C2H6Zn [P21/c, no. 14] (P = 0.5 GPa) was studied in r2SCAN+D3(BJ), where its cell length a equals 6.760 Å, its lattice constant b equals 6.945 Å, its unit-cell parameter c equals 7.730 Å, its mass density equals 1.998 g cm⁻³, its average distance from each atom to its closest neighbor equals 1.185 Å and its shortest Zn–neighbor distance in the first coordination shell equals 1.926 Å.

MgTeMoO6 [P21212, no. 18] (+2% isotropic strain within the (001) plane) was studied in r2SCAN+rVV10, where its longest Mo–X distance (X = first-shell neighbor) equals 1.873 Å and its ε⊥ (normal to the (001) plane) equals -1.077 %.

ordered Na0.75Li0.25AlC [P-6m2, no. 187] was studied in PET-OMAD-S (machine-learned potential), where its volume equals 14.8 A^3/atom.

HgCa2O2I2 [C2/m, no. 12] was studied in MACE-MPA-0+D3(BJ) (machine-learned potential), where its bulk modulus B0 equals 43 GPa.

Within r2SCAN+D3(BJ), ordered Al3Te3.5Se0.5 [Pm, no. 6] (P = 1 GPa) is found to have a computed band-gap energy of 0.00 eV.

SnIn3Au8 [R3m, no. 160] was studied in DFT (PBEsol), where its volume equals 19.9 A^3/atom.

InCd2NaS4 [Pmm2, no. 25] was studied in HSE06 hybrid DFT (remark: doubtful: it includes the strain energy of another functional's geometry), where its ΔE relative to the I-42m configuration equals 54.00 meV atom⁻¹.

Within MACE-MPA-0 (machine-learned potential), V4HfC4P [I4/mmm, no. 139] is found to have a stiffness matrix element C44 of 52.39 GPa, a polycrystalline Poisson's ratio ν (Hill average) of 0.281, a speed of sound (longitudinal, polycrystalline) of 7.133 km/s, a S-wave velocity of the polycrystalline material of 3.939 km/s and a Debye characteristic temperature from elastic data of 590.1 K.

In6GaP2Sb5 [R3m] was studied in PET-MAD-S 1.6 (machine-learned potential), where its heat of formation equals -0.21 eV atom⁻¹.

Within SevenNet-l3i5 (machine-learned potential), CuAu-type In0.5Ga0.5P is found to have a modulus of rigidity (Hill average) of 37.84 GPa, a Young's modulus (Voigt–Reuss–Hill average) of 94.45 GPa, a stiffness matrix element C11 of 116.8 GPa, a stiffness matrix element C12 of 27.04 GPa, a stiffness matrix element C13 of 43.08 GPa and a stiffness matrix element C33 of 102.5 GPa.

TcCs3O4 [I-42m, no. 121] was studied in r2SCAN0, where its computed smallest direct gap equals 3.503 eV.

NiAs-type MgTe [P63/mmc, no. 194] was studied in MN12-L, where its average electron effective mass equals 0.33 m_0.

As measured, unstrained YSi2 (phase not stated) has a band gap of 0 eV (metallic, no gap). YSi2 [I41/amd, no. 141] (at the lattice parameters of USi2) was studied in HSE06 hybrid DFT, where its computed band-gap energy equals 0.00 eV.

Within MS1, In3Cu3Ni4 [P2/m, no. 10] (remark: doubtful: the cell isn't fully relaxed) is found to have an average DOS within approximately ±0.2 eV of the Fermi level of 0.553 states/eV per atom.

Within rev-vdW-DF2, Ac2SiI2 [P-3m1, no. 164] (-2% isotropic strain within the (0001) plane) is found to have a cell length a of 4.532 Å, a unit-cell parameter c of 11.19 Å, a mass density of 6.138 g cm⁻³, an average distance from each atom to its closest neighbor of 3.249 Å, a shortest Ac–neighbor distance in the first coordination shell of 3.148 Å and a longest Ac–X distance (X = first-shell neighbor) of 3.402 Å.

Within DD-r2SCANH, SiCl3At [Pmn21] (on the lattice of SiBr3At) is found to have a computed band-gap energy of 6.84 eV.

In experiments on UKO3 (Pm-3m), the ordered moment is 0.2 μB (for U, low-temperature neutron powder diffraction). cubic perovskite UKO3 was studied in DFT (PBEsol), where its maximum site-projected spin moment equals 0.841 μB.

C24H22N2O4 [P-1] was studied in rVV10, where its harmonic mean of the directional hole effective masses equals 3.168 m_0.

VMgO3 [Cmcm, no. 63] (+2.4% isotropic strain within the (100) plane) was studied in DFT-LDA, where its magnetic moment per atom equals 0.20 Bohr magnetons per atom.

Within DFT (PBEsol), Bi2Sr3 [P-3m1, no. 164] is found to have a total energy with respect to the R-3 structure of 31.96 meV atom⁻¹.

ordered Hg0.4Cd0.6S0.8Se0.2 [I-4m2, no. 119] was studied in r2SCAN meta-GGA, where its volume equals 26.4 A^3/atom.

ZnPt2Fe [P4/mmm, no. 123] (+2.4% isotropic strain within the (001) plane) was studied in DFT-LDA, where its magnetic moment per atom equals 0.84 Bohr magnetons per atom.

CoMn2S2O4 [Cm, no. 8] (uniaxially strained by +0.8% along [010]) was studied in DFT-LDA (remark: doubtful), where its spin polarization P close to the Fermi level equals 69.74 %.

V2Ti5 [I4/mmm, no. 139] was studied in PET-OMat-S (machine-learned potential) (remark: without LO-TO splitting), where its highest-frequency Γ mode without LO–TO splitting equals 246 cm⁻¹.